r2SCAN meta-GGA run on CaCO3 [Pnma], +0.8% biaxial strain in the (001) plane finished: cell parameter a = 6.655 Å, unit-cell edge length b = 8.585 Å, length of lattice vector c = 4.387 Å, theoretical density = 2.652 g/cc, mean nearest-neighbor separation = 1.506 Å, shortest C–neighbor distance in the first coordination shell = 1.283 Å [expt.: CaCO3 (Pnma): a = 5.742, b = 4.961, c = 7.97 Å (diffraction, on the paper's own axes); unstrained CaCO3 (aragonite, Pnma): density 2.9 g/cm³ (specific gravity, rounded)]
MACE-MPA-0 (machine-learned potential) run on double perovskite barium yttrium niobate, -1.5% uniaxial strain along [111] finished: energy difference ΔE with respect to the unstrained lattice = 1.771 meV per atom, uniaxial stress (+ tensile, − compressive) = -2.441 GPa
DFT-LDA run on LiNaO [P63/mmc, hexagonal] finished: mean atomic volume = 9.9 Å³ per atom
Stillinger-Weber (force field) run on Si [I-43m], +2.4% uniaxial strain along [001] finished: energy difference ΔE with respect to the unstrained lattice = 4.200 meV per atom, uniaxial stress (+ tensile, − compressive) = 2.479 GPa
DFT (PBEsol) run on W2NbSi6 [Fmmm, orthorhombic] finished: density of states N(E) averaged over approximately EF ± 0.2 eV = 0.272 states/eV per atom
PBE+D3 run on alpha-quartz silicon(IV) oxide, +2% biaxial strain in the (11-20) plane finished: theoretical min. direct gap = 5.820 eV [expt.: unstrained SiO2 (P42/mnm): optical gap 8.75 eV (single crystal, 290 K, optical absorption threshold)]
HSE06@PBE run on Sn3CdO4 [P4mm, tetragonal] finished: theoretical Eg = 0.94 eV
DFT-LDA run on In4ZnMgO8 [F-43m, cubic] finished: electron band mass = 0.20 m_e
DFT (PBEsol) run on SnSi4C5 [P3m1, trigonal], +1.6% biaxial strain in the (0001) plane (remark: without LO-TO splitting) finished: maximum zone-center phonon frequency (no LO-TO splitting) = 900 1/cm
GW (G0W0 from PBE) run on K4PCl [P-6m2] finished: theoretical Eg = 1.03 eV
DFT (PBEsol) run on ZnMg3O4 [Cmmm, orthorhombic], +2.4% biaxial strain in the (001) plane, other dimensions held finished: static dielectric constant ε0 = 15.5
DFT (PBE) run on Hg6Si2O7, sheet, +2.4% uniaxial strain along a shortest lattice vector finished: valence band maximum below the vacuum level = 5.60 eV
GLLB-SC run on CaBaOSe [P4/mmm, tetragonal], at 3 GPa finished: electron band mass = 0.42 m_e
DFT (PBEsol) run on AlScCO [P63mc, hexagonal] (remark: without LO-TO splitting) finished: maximum zone-center phonon frequency (no LO-TO splitting) = 806 1/cm
DFT (PBEsol) run on Al3O4 [Fd-3m] finished: theoretical density = 3.518 g/cc, mean nearest-neighbor separation = 1.947 Å, cell parameter a = 8.180 Å, avg. 1NN shell distance (Al site) = 1.948 Å
HSE06@PBE run on PdSe2O5 [C2/c, monoclinic], -2% biaxial strain in the (010) plane finished: theoretical min. direct gap = 2.430 eV